| Formula | Space group | Case | Theory | Remark | Result | lab value |
|---|---|---|---|---|---|---|
| trimagnesium diantimonide | P-3m1 | - | DFT-PBEsol | - | shear modulus (Hill average) 19.78 GPa; Young's modulus (Hill average) 51.89 GPa; elastic constant C11 77.57 GPa; elastic constant C12 39.85 GPa; elastic constant C13 24.02 GPa | shear modulus = 15.7 GPa (resonant ultrasound spectroscopy), Young's modulus = 41 GPa (approximate value) |
| SnNb₂Sr₃O₉ | P4/mmm | - | SevenNet-l3i5 (machine-learned potential) | - | shear modulus (Hill average) 72.03 GPa; Young's modulus (Hill average) 187.2 GPa; elastic constant C11 314.7 GPa; elastic constant C12 79.04 GPa; elastic constant C13 84.56 GPa; elastic constant C33 277.0 GPa | - |
| ZrFe₂O₄ | Fd-3m | - | PET-OMat-S (machine-learned potential) | - | shear modulus (Hill average) 36.47 GPa; Young's modulus (Hill average) 100.8 GPa; elastic constant C11 179.8 GPa; elastic constant C12 122.4 GPa; elastic constant C44 42.81 GPa | - |
| AlFeO₃ | R32 | - | rigid-ion Morse (force field) | - | shear modulus (Hill average) 126.8 GPa; Young's modulus (Hill average) 325.8 GPa; Poisson's ratio (Hill average) 0.285; longitudinal speed of sound in a polycrystal 9.286 km/s; transverse speed of sound in a polycrystal 5.091 km/s; elastic Debye temperature 815.9 K | - |
| VTa₃Se₁₀ | P-4 | - | PET-MAD-S 1.6 (machine-learned potential) | - | shear modulus (Hill average) 18.22 GPa; Young's modulus (Hill average) 44.83 GPa; elastic constant C11 69.47 GPa; elastic constant C12 17.01 GPa; elastic constant C13 17.32 GPa; elastic constant C33 28.87 GPa | - |
| Ga3AlP2Sb2 | Amm2 | - | DFT-PBE | - | shear modulus (Hill average) 36.79 GPa; Young's modulus (Hill average) 91.36 GPa; Poisson's ratio (Hill average) 0.241; Vickers hardness (empirical estimate) 5.556 GPa; longitudinal speed of sound in a polycrystal 4.915 km/s; transverse speed of sound in a polycrystal 2.869 km/s | - |
| zincblende indium(III) phosphide | - | - | DFT (LDA) | - | shear modulus (Hill average) 33.91 GPa; Young's modulus (Hill average) 87.80 GPa; elastic constant C11 100.3 GPa; elastic constant C12 56.72 GPa; elastic constant C44 45.62 GPa | shear modulus = 33 GPa, Young's modulus = 89 GPa, C11 = 101.1 GPa, C12 = 57.6 GPa (single crystal, 298 K), C44 = 46 GPa |
| CuPt-ordered In₀.₅Ga₀.₅Sb | - | - | DFT-PBE | doubtful | shear modulus (Hill average) 21.05 GPa; Young's modulus (Hill average) 53.60 GPa; Poisson's ratio (Hill average) 0.273; Vickers hardness (empirical estimate) 3.179 GPa; longitudinal speed of sound in a polycrystal 3.567 km/s; transverse speed of sound in a polycrystal 1.994 km/s | - |
| In3Al3PAs5 | Cm | - | PET-MAD-S 1.6 (machine-learned potential) | - | shear modulus (Hill average) 32.94 GPa; Young's modulus (Hill average) 84.26 GPa | - |
| ZrPtSi | F-43m | - | PET-OMat-S+D3(BJ) (machine-learned potential) | - | shear modulus (Hill average) 65.57 GPa; Young's modulus (Hill average) 173.0 GPa; elastic constant C11 234.4 GPa; elastic constant C12 122.2 GPa; elastic constant C44 72.77 GPa; Poisson's ratio (Hill average) 0.319 | - |
| Mg2PBr | R3m | on the lattice of Mg2AsBr | DFT (LDA) | - | shear modulus (Hill average) 11.45 GPa; Young's modulus (Hill average) 30.02 GPa; elastic constant C11 58.06 GPa; elastic constant C12 27.28 GPa; elastic constant C13 12.80 GPa | - |
| Cs2NaScF6 | Fm-3m | - | DFT (LDA) | - | shear modulus (Hill average) 26.56 GPa; Young's modulus (Hill average) 68.06 GPa; elastic constant C11 85.57 GPa; elastic constant C12 35.04 GPa; elastic constant C44 27.46 GPa | - |
| AlGa₃In₂Sb₆ | P3m1 | - | PET-MAD-S 1.6 (machine-learned potential) | - | shear modulus (Hill average) 24.56 GPa; Young's modulus (Hill average) 62.50 GPa; elastic constant C11 81.83 GPa; elastic constant C12 28.51 GPa; elastic constant C13 24.84 GPa; elastic constant C33 92.06 GPa | - |
| BaK₃Se₂I | P4/mmm | - | PET-OMat-S (machine-learned potential) | - | shear modulus (Hill average) 7.74 GPa; Young's modulus (Hill average) 20.41 GPa; elastic constant C11 40.85 GPa; elastic constant C12 9.53 GPa; elastic constant C13 5.41 GPa; elastic constant C33 46.12 GPa | - |
| Ta₃NaO₈ | Pmmn | - | DFT-PBEsol | - | shear modulus (Hill average) 25.82 GPa; Young's modulus (Hill average) 68.77 GPa | - |
| In2AlP2As | I-4m2 | - | DFT-PBEsol | - | shear modulus (Hill average) 33.41 GPa; Young's modulus (Hill average) 86.29 GPa; elastic constant C11 122.4 GPa; elastic constant C12 32.46 GPa; elastic constant C13 54.04 GPa | - |